Simulation summary

We ran r²SCAN on Mn₃GaC₂ (P6₃/mmc, hexagonal) and found that its theoretical electronic band gap is 0.00 eV.
We ran r²SCAN on VNiSi (Pnma, orthorhombic) and found that its cell volume per atom is 12.2 Å3/atom.
We ran r2SCAN+rVV10 on Rb₂ZnO₂ (Ibam, orthorhombic) and found that its shear modulus is 13 GPa and its Young's modulus E is 36 GPa.
We ran r2SCAN+D4 on AgTe (P-421m) and found that its cell volume per atom is 26.2 Å3/atom. Measurements on AgTe (Pnma) find a volume of 25.74 Å³/atom (diffraction).
When CuRhVO₆ (P4̄2₁m, tetragonal) is calculated with r²SCAN, the formation energy per atom is -1.39 eV atom⁻¹.
When Y₂Tc₃Ir (P6₃/mmc, hexagonal) is calculated with GGA-PBEsol, the formation energy per atom is -0.38 eV atom⁻¹.
When Be₂GaPN₄ (I4̄2m, tetragonal) is calculated with r²SCAN, the density is 4.24 g cm⁻³, the energy above the lowest-energy combination of other phases is -6 meV per atom and the E_coh per atom is 5.17 eV atom⁻¹.
We ran HSE on Cu3ScS3 (P63/mmc) and found that its theoretical electronic band gap is 0.00 eV. Experimentally, Cu3ScS3 (trigonal, P-3) has a band gap of 1.86 eV (thermal gap from conductivity).
We ran HSE06+D3 on TlYSe₂ (Fd3̄m, cubic) and found that its cell volume per atom is 27.5 Å3/atom.
When HfZr₄N₆(130) surface (Cmcm, orthorhombic) is calculated with r²SCAN, the γ_surf is 1.65 J/m^2.
When Na₄Zr₃O₈ (P4₁32, cubic) is calculated with HSE, the theoretical electronic band gap is 6.30 eV.
When Mg3Al14O24 (Cm) is calculated with the study of doping limits (r2SCAN, against HSE06's band edges), the E_C − E_F at the n-type doping limit is 1.40 eV and the p-type Fermi-level pinning energy above the valence-band maximum is 2.47 eV.
When Rb₅Ti₁₂N₁₈ (P2/m, monoclinic) is calculated with r²SCAN, the cell volume per atom is 12.6 Å3/atom.
When ZnHfTa₂O₈(110) surface (P4̄2₁m, tetragonal) is calculated with band alignment (HSE06, as a correction to r2SCAN), the electron barrier height Φ_e from cubic SiC calculated with HSE06 is 0.58 eV, the HSE06 VBO for holes coming from cubic SiC is 1.79 eV and the minimum band offset relative to cubic SiC at the most stable surface (HSE06) is 0.58 eV.
When HfAl₂Ge (I4/mmm, tetragonal) is calculated with GGA-PBEsol, the cell volume per atom is 16.7 Å3/atom.
When Ca₄Y₂InO₄ (I4/mmm, tetragonal) is calculated with r²SCAN, the density is 4.40 g cm⁻³, the energy above the lowest-energy combination of other phases is 138 meV per atom, the E_coh per atom is 5.11 eV atom⁻¹ and the electronic DOS g(E_F) is 0.25 per eV per atom.
We ran r²SCAN on VMo (Pm3̄m, cubic) and found that its bulk modulus is 239 GPa.
When ScNiRh₂B(001) surface (P4/mmm, tetragonal) (spin-paired calculation) is calculated with r²SCAN, the γ_surf is 2.35 J/m^2.
We ran HSE06+D3 on lead(II) oxide (PbO) (Cmcm, orthorhombic) and found that its total magnetic moment per atom is 0.00 μB per atom.
We ran GGA-PBEsol on SrAgAs (F4̄3m, cubic) and found that its formation energy per atom is -0.55 eV atom⁻¹.
We ran r²SCAN on Sr₆Ag₃Te₈ (R3̄m, rhombohedral) and found that its theoretical electronic band gap is 0.00 eV.
We ran r2SCAN+rVV10 on Rh4Zr3Te4 (P-43m) and found that its shear modulus is 47 GPa and its Young's modulus E is 124 GPa.
When CsK₂Sc₉Te₁₂ (C2/m, monoclinic) is calculated with r2SCAN+rVV10, the density is 5.12 g cm⁻³, the energy above the lowest-energy combination of other phases is 46 meV per atom, the E_coh per atom is 4.32 eV atom⁻¹ and the electronic DOS g(E_F) is 0.48 per eV per atom.
We ran r²SCAN on delta-gallium(III) oxide and found that its shear modulus is 95 GPa and its Young's modulus E is 249 GPa. Experiment gives Ga2O3 (C2/m) a shear modulus of 79.9 GPa (single crystal, resonant ultrasound spectroscopy). Experiment gives Ga2O3 (β, C2/m) a Young's modulus of 261 GPa (single crystal, nanomechanical resonators).